Compound & Symmetry & System & expt. & Method & Result \\
\hline
triclinic K$_2$S$_7$SeSn$_4$ & No. 1 & (010)-plane biaxial strain: +1% & - & hybrid DFT (HSE06) & a 6.397 Å; b 7.290 Å; c 9.928 Å; density 3.239 g/cm³; average nearest-neighbor distance 2.521 Å; shortest center-to-vertex distance in the K coordination polyhedron 3.254 Å \\
ZrAs2O6F2 & P-3m1 & -2.4% uniaxial strain along [0001] & - & HSE06+D3 & a 5.693 Å; c 5.949 Å; density 3.729 g/cm³; average nearest-neighbor distance 1.700 Å; shortest center-to-vertex distance in the As coordination polyhedron 1.653 Å; longest center-to-vertex distance in the As coordination polyhedron 1.705 Å \\
tetragonal B$_2$C$_2$Y & No. 127 & - & a = 5.351, c = 3.561 Å (powder X-ray diffraction) & DFT (r2SCAN) & a 5.337 Å; c 3.584 Å; density 4.377 g/cm³; average nearest-neighbor distance 1.753 Å \\
tetragonal ordered InP$_{0.4}$As$_{0.6}$ & No. 119 & (110)-plane biaxial strain: -0.8% & - & hybrid DFT (HSE06) & a 4.257 Å; c 29.84 Å; density 5.286 g/cm³; average nearest-neighbor distance 2.594 Å; shortest center-to-vertex distance in the P coordination polyhedron 2.565 Å; longest center-to-vertex distance in the P coordination polyhedron 2.566 Å \\
rhombohedral InNSc$_2$ & No. 166 & uniaxially strained by +1% along [0001] & - & DFT (r2SCAN) & a 3.269 Å; c 22.46 Å; density 5.244 g/cm³; average nearest-neighbor distance 2.471 Å; shortest center-to-vertex distance in the In coordination polyhedron 3.157 Å; longest center-to-vertex distance in the In coordination polyhedron 3.269 Å \\
RbYbO2 & R-3m & - & a = 3.41, c = 19.24 Å (diffraction), density 7.4 g/cm³ & hybrid DFT (HSE06) & a 3.400 Å; c 19.44 Å; density 7.436 g/cm³; average nearest-neighbor distance 2.416 Å \\
tetragonal Cu$_4$In$_2$ScTi & No. 123 & ordered P4/mmm structure with 33% unlike-atom pairs & - & DFT (r2SCAN) & a 4.598 Å; c 6.114 Å; density 7.407 g/cm³; average nearest-neighbor distance 2.724 Å \\
trigonal CdPb$_5$S$_6$ & No. 164 & external pressure of 2 GPa & - & hybrid DFT (HSE06) & a 4.116 Å; c 20.16 Å; density 7.526 g/cm³; average nearest-neighbor distance 2.896 Å; mean S-site bond distance (CN = 6) 2.912 Å \\
6R-tantalum(IV) sulfide & No. 160 & - & a = 3.335, c = 35.85 Å (hR6, hexagonal cell); TaS2 (hexagonal): density 6.86 g/cm³ (298 K) & r2SCAN+D3(BJ) & a 3.342 Å; c 35.71 Å; density 7.070 g/cm³; average nearest-neighbor distance 2.464 Å; shortest center-to-vertex distance in the Ta coordination polyhedron 2.459 Å; longest center-to-vertex distance in the Ta coordination polyhedron 2.472 Å \\
orthorhombic CdP$_2$ (cadmium diphosphide) & No. 33 & - & a = 9.9, b = 5.408, c = 5.171 Å (diffraction, on the paper's own axes), density 4.19 g/cm³ (α, single crystal, directly measured density) & hybrid DFT (HSE06) & a 9.941 Å; b 5.438 Å; c 5.200 Å; density 4.120 g/cm³; average nearest-neighbor distance 2.297 Å; shortest center-to-vertex distance in the P coordination polyhedron 2.165 Å \\
triclinic Ag$_2$CaGeSSe$_3$ & No. 1 & - & - & DFT-PBEsol & a 6.149 Å; b 6.172 Å; c 6.203 Å; density 5.326 g/cm³; average nearest-neighbor distance 2.429 Å \\
tetragonal AlCr$_8$ & No. 139 & uniaxially strained by -0.5% along [001] & - & DFT (r2SCAN) & a 8.575 Å; c 2.815 Å; density 7.106 g/cm³; average nearest-neighbor distance 2.403 Å; shortest center-to-vertex distance in the Cr coordination polyhedron 2.313 Å; longest center-to-vertex distance in the Cr coordination polyhedron 2.990 Å \\
trigonal AsGa$_3$N$_5$Sb$_3$ & No. 156 & - & - & r2SCAN+D3(BJ) & a 3.244 Å; c 22.93 Å; density 5.714 g/cm³; average nearest-neighbor distance 2.044 Å; shortest center-to-vertex distance in the Sb coordination polyhedron 2.135 Å; longest center-to-vertex distance in the Sb coordination polyhedron 2.246 Å \\
monoclinic Cl$_5$HSi$_2$ & No. 14 & external pressure of 1.5 GPa & - & r2SCAN+D3(BJ) & a 6.892 Å; b 11.97 Å; c 9.293 Å; density 2.121 g/cm³; average nearest-neighbor distance 1.893 Å; shortest center-to-vertex distance in the Cl coordination polyhedron 2.029 Å \\
trigonal Ga$_2$In$_2$PSb$_3$ & No. 156 & external pressure of 6 GPa & - & DFT (r2SCAN) & a 4.210 Å; c 14.10 Å; density 5.873 g/cm³; average nearest-neighbor distance 2.572 Å; shortest center-to-vertex distance in the Ga coordination polyhedron 2.498 Å; longest center-to-vertex distance in the Ga coordination polyhedron 2.603 Å \\
rhombohedral CGe$_6$Si$_3$ & No. 160 & (0001)-plane biaxial strain: +2.4% & - & DFT (r2SCAN) & a 3.918 Å; c 46.50 Å; density 4.287 g/cm³; average nearest-neighbor distance 2.313 Å; shortest center-to-vertex distance in the C coordination polyhedron 1.987 Å; longest center-to-vertex distance in the C coordination polyhedron 1.987 Å \\
AuPTe & Cm & - & - & DFT-PBEsol & a 7.291 Å; b 3.893 Å; c 4.602 Å; density 9.039 g/cm³; average nearest-neighbor distance 2.485 Å; lattice angle β of the conventional cell 90.17 ° \\
hexagonal Cu$_6$InPt & No. 187 & external pressure of 10 GPa & - & DFT (r2SCAN) & a 5.209 Å; c 4.225 Å; density 11.56 g/cm³; average nearest-neighbor distance 2.538 Å; shortest center-to-vertex distance in the Cu coordination polyhedron 2.483 Å; longest center-to-vertex distance in the Cu coordination polyhedron 2.726 Å \\
triclinic C$_{10}$H$_{22}$MgN$_4$O$_{16}$P$_4$ & No. 2 & external pressure of 2 GPa & - & rVV10 & a 7.091 Å; b 8.489 Å; c 9.167 Å; density 2.027 g/cm³; average nearest-neighbor distance 1.186 Å; shortest center-to-vertex distance in the O coordination polyhedron 0.980 Å \\
trigonal C$_4$Nb$_6$TaW & No. 156 & external pressure of 8 GPa & - & DFT (r2SCAN) & a 3.090 Å; c 19.51 Å; density 9.990 g/cm³; average nearest-neighbor distance 2.165 Å; shortest center-to-vertex distance in the Ta coordination polyhedron 2.167 Å; longest center-to-vertex distance in the Ta coordination polyhedron 2.167 Å \\
monoclinic Cs$_2$PbS$_4$Zn$_2$ & No. 12 & (001)-plane biaxial strain: +1.6% & - & DFT (r2SCAN) & a 16.21 Å; b 4.163 Å; c 8.099 Å; density 4.743 g/cm³; average nearest-neighbor distance 2.667 Å; shortest center-to-vertex distance in the Pb coordination polyhedron 2.961 Å \\
oxammite (C$_2$H$_{10}$N$_2$O$_5$) & - & (100)-plane biaxial strain: +0.8% & C2H10N2O5 (P21212): a = 8.027, b = 10.298, c = 3.816 Å (diffraction, on the paper's own axes) & HSE06+D3 & a 7.861 Å; b 10.34 Å; c 3.725 Å; density 1.559 g/cm³; average nearest-neighbor distance 1.096 Å; shortest center-to-vertex distance in the H coordination polyhedron 0.984 Å \\
orthorhombic In$_4$NSb$_3$ & No. 23 & external pressure of 8 GPa & - & DFT-PBEsol & a 3.137 Å; b 7.508 Å; c 14.36 Å; density 8.232 g/cm³; average nearest-neighbor distance 2.472 Å; shortest center-to-vertex distance in the Sb coordination polyhedron 2.866 Å \\
rhombohedral Sc$_2$SeTe$_2$ & No. 160 & (0001)-plane biaxial strain: -1.2% & - & r2SCAN+rVV10 & a 3.982 Å; c 60.05 Å; density 5.125 g/cm³; average nearest-neighbor distance 2.800 Å; shortest center-to-vertex distance in the Se coordination polyhedron 2.620 Å; longest center-to-vertex distance in the Se coordination polyhedron 2.866 Å \\